Computed values

orthorhombic lanthanum vanadite, under biaxial strain of +1% in the (001) plane
functional: SevenNet-0 (machine-learned potential)
V/N: 13 Å³/atom
experiment: unstrained LaVO3 (Pnma): volume = 12.11 Å³/atom (diffraction)

scandium copper indium oxide (ScCu2InO4) (P-3m1)
functional: DFT-PBEsol
V/N: 13 Å³/atom

TiNbCl6 (Fm-3m)
functional: SevenNet-0 (machine-learned potential)
V/N: 29 Å³/atom

SnSrHf2O6 (P4/mmm), at 3 GPa
functional: DFT (LDA)
V/N: 13 Å³/atom

Cd2Bi2Se5 (P-3m1)
functional: rev-vdW-DF2
V/N: 26 Å³/atom

Ru2CoNiSi8 (P2/m), at 6 GPa
functional: PET-OMat-S (machine-learned potential)
V/N: 14 Å³/atom

silicon diselenide (SiSe2) (Ibam), under uniaxial strain of -3.6% in the [001] direction
functional: PBE+D3(BJ)
V/N: 26 Å³/atom
experiment: unstrained SiSe2 (Ibam): volume = 28.28 Å³/atom (diffraction)

2H-molybdenum disulphide, at 1 GPa
functional: GFN1-xTB (tight binding)
remark: doubtful: it relaxed to a cell whose proportions differ from the given one's by over 8%
V/N: 18 Å³/atom
experiment: MoS2 (P63/mmc) at ambient pressure: volume = 17.86 Å³/atom (diffraction)

Mg7SeSTe5 (Cm)
functional: PET-MAD-S 1.6 (machine-learned potential)
V/N: 31 Å³/atom

Sn2SeTe (Cm), under uniaxial strain of +0.75% in the [001] direction
functional: rSCAN
V/N: 31 Å³/atom

cubic HfSnO3
functional: DFT-PBEsol
remark: doubtful
V/N: 14 Å³/atom

TiTaGe2 (Cmmm), at 5 GPa
functional: DFT-r2SCAN
V/N: 16 Å³/atom